{"formula": "AlKSTe", "sg": "I212121", "case": "using the AgAlSTe cell parameters", "xc": "DFT (r2SCAN)", "hole effective mass (harmonic mean over directions) [m_0]": 1.162}
{"formula": "gallium aluminum nitride Ga3AlN4", "sg": "P3m1", "case": "under uniaxial strain of +1.6% in the [0001] direction", "xc": "DFT (r2SCAN)", "hole effective mass (harmonic mean over directions) [m_0]": 0.625, "elastic strain energy [meV per atom]": 3.219, "uniaxial stress (tension positive) [GPa]": 5.931}
{"formula": "CuCNS", "sg": "P63mc", "case": "+1.12% shear strain between [0001] and [11-20]", "xc": "DFT (PBEsol)", "hole effective mass (harmonic mean over directions) [m_0]": 0.718, "elastic strain energy [meV per atom]": 0.054, "τ_shear [GPa]": 0.102}
{"formula": "calcium gallium oxide Ca3Ga2O6", "sg": "R-3c", "xc": "DFT (r2SCAN)", "remark": "doubtful", "hole effective mass (harmonic mean over directions) [m_0]": 4.143}
{"formula": "GeBi2Te4", "sg": "R-3m", "xc": "TASK", "hole effective mass (harmonic mean over directions) [m_0]": 0.173}
{"formula": "indium aluminum nitride In2AlN3", "sg": "P3m1", "case": "under uniaxial strain of +0.5% in the [0001] direction", "xc": "DFT-LDA", "hole effective mass (harmonic mean over directions) [m_0]": 0.255}
{"formula": "Cl2F3ISi", "sg": "Cmce", "case": "under an applied pressure of 2 GPa", "xc": "N12", "hole effective mass (harmonic mean over directions) [m_0]": 1.226}
{"formula": "C7H3ClN2O2", "sg": "P-1", "case": "under an applied pressure of 1.5 GPa", "xc": "DFT-LDA", "remark": "doubtful", "hole effective mass (harmonic mean over directions) [m_0]": 3.488}
{"formula": "Ac2BrIO8Y4", "sg": "I4/mmm", "xc": "DFT (r2SCAN)", "hole effective mass (harmonic mean over directions) [m_0]": 1.541}
{"formula": "gallium sulfide Ga2S3", "sg": "Cm", "case": "under uniaxial strain of +0.8% in the [001] direction", "xc": "DFT (r2SCAN)", "remark": "doubtful", "hole effective mass (harmonic mean over directions) [m_0]": 1.113}
{"formula": "cesium rubidium tin oxide CsRbSn2O3", "sg": "R-3m", "case": "applied [1-100]–[0001] shear of +2.4%", "xc": "DFT-LDA", "hole effective mass (harmonic mean over directions) [m_0]": 0.166, "elastic strain energy [meV per atom]": 0.717, "τ_shear [GPa]": 0.418}
{"formula": "CClN", "sg": "R3m", "xc": "r²SCAN+D3(BJ)", "hole effective mass (harmonic mean over directions) [m_0]": 1.811, "Voigt–Reuss–Hill shear modulus [GPa]": 5.22, "E_Hill [GPa]": 13.38, "elastic stiffness constant C11 [GPa]": 13.84, "elastic stiffness constant C12 [GPa]": 5.33}
{"formula": "wurtzite BeO", "case": "under uniaxial strain of -2.4% in the [1-100] direction", "xc": "MS1", "hole effective mass (harmonic mean over directions) [m_0]": 1.105, "elastic strain energy [meV per atom]": 5.519, "uniaxial stress (tension positive) [GPa]": -10.30}
{"formula": "C8H4N2S2", "sg": "P21/c", "case": "at 1.5 GPa", "xc": "r²SCAN+D4", "hole effective mass (harmonic mean over directions) [m_0]": 2.151}
{"formula": "C26H12Se8", "sg": "P-1", "xc": "rVV10", "hole effective mass (harmonic mean over directions) [m_0]": 1.943}
{"formula": "MgSc2SiSe6", "sg": "R-3", "xc": "DFT (r2SCAN)", "hole effective mass (harmonic mean over directions) [m_0]": 0.256}
{"formula": "magnesium cadmium zinc telluride MgCd2Zn3Te6", "sg": "P3m1", "xc": "HLE16", "hole effective mass (harmonic mean over directions) [m_0]": 0.460}
{"formula": "Cd4S3Se", "sg": "Pm", "case": "applied [100]–[001] shear of +3%", "xc": "DFT (PBEsol)", "hole effective mass (harmonic mean over directions) [m_0]": 0.298, "elastic strain energy [meV per atom]": 1.038, "τ_shear [GPa]": 0.426}
{"formula": "Li3Pd2PtSi3Y3", "sg": "Cm", "case": "Cm-ordered", "xc": "DFT (PBEsol)", "hole effective mass (harmonic mean over directions) [m_0]": 0.289, "total-energy difference E − E(ordered Imm2) [meV per atom]": -0.095}
{"formula": "dry ice (CO2)", "case": "under an applied pressure of 1.5 GPa", "xc": "rev-vdW-DF2", "remark": "doubtful", "hole effective mass (harmonic mean over directions) [m_0]": 3.847}
{"formula": "Na4CdAs2", "sg": "R-3m", "case": "+2.4% biaxial strain in the (0001) plane", "xc": "TASK", "hole effective mass (harmonic mean over directions) [m_0]": 1.018}
{"formula": "Br6CsPSn", "sg": "P312", "xc": "DFT (r2SCAN)", "remark": "doubtful", "hole effective mass (harmonic mean over directions) [m_0]": 5.022}
{"formula": "barium tin telluride Ba2SnTe3", "sg": "C2/c", "case": "under an applied pressure of 3 GPa", "xc": "DFT (r2SCAN)", "hole effective mass (harmonic mean over directions) [m_0]": 0.820}
{"formula": "zinc gallium aluminum sulfide ZnGaAlS4", "sg": "I-4", "case": "biaxial ε∥ = -1.2%, (001) plane", "xc": "PBEsol+D3(BJ)", "remark": "doubtful", "hole effective mass (harmonic mean over directions) [m_0]": 0.516}
{"formula": "beryllium zinc selenide BeZn3Se4", "sg": "P-43m", "case": "under uniaxial strain of -3% in the [001] direction", "xc": "MS-B86bl", "hole effective mass (harmonic mean over directions) [m_0]": 0.360, "elastic strain energy [meV per atom]": 5.167, "uniaxial stress (tension positive) [GPa]": -2.263}
{"formula": "magnesium cadmium telluride MgCd4Te5", "sg": "R3m", "xc": "TASK", "hole effective mass (harmonic mean over directions) [m_0]": 0.342}
{"formula": "C10H8P3O6V", "sg": "C2", "xc": "DFT-LDA", "remark": "doubtful", "hole effective mass (harmonic mean over directions) [m_0]": 3.963}
{"formula": "FLiSeSr", "sg": "P4/nmm", "xc": "DFT (r2SCAN)", "remark": "doubtful", "hole effective mass (harmonic mean over directions) [m_0]": 0.816}
{"formula": "yttrium gallium nitride YGaN2", "sg": "P-3m1", "xc": "DFT (PBEsol)", "remark": "doubtful: the gap is so narrow that the bands may be inverted", "hole effective mass (harmonic mean over directions) [m_0]": 0.420}
{"formula": "Cd2Se3Te2Zn3", "sg": "Cm", "case": "using the Mg2Zn3Se3Te2 cell parameters", "xc": "DFT (PBEsol)", "hole effective mass (harmonic mean over directions) [m_0]": 0.181}
{"formula": "chalcopyrite CuGaTe2", "case": "+3% strain along [100], no Poisson relaxation", "lab value": "CuGaTe2 (I-42d): hole mass = 0.65 m_e (powder, doped, 300 K, density-of-states mass from measured Seebeck and Hall data)", "xc": "GLLB-SC", "hole effective mass (harmonic mean over directions) [m_0]": 0.141}
{"formula": "C2H6IN", "sg": "Pbca", "xc": "optB88-vdW", "remark": "doubtful", "hole effective mass (harmonic mean over directions) [m_0]": 8.440}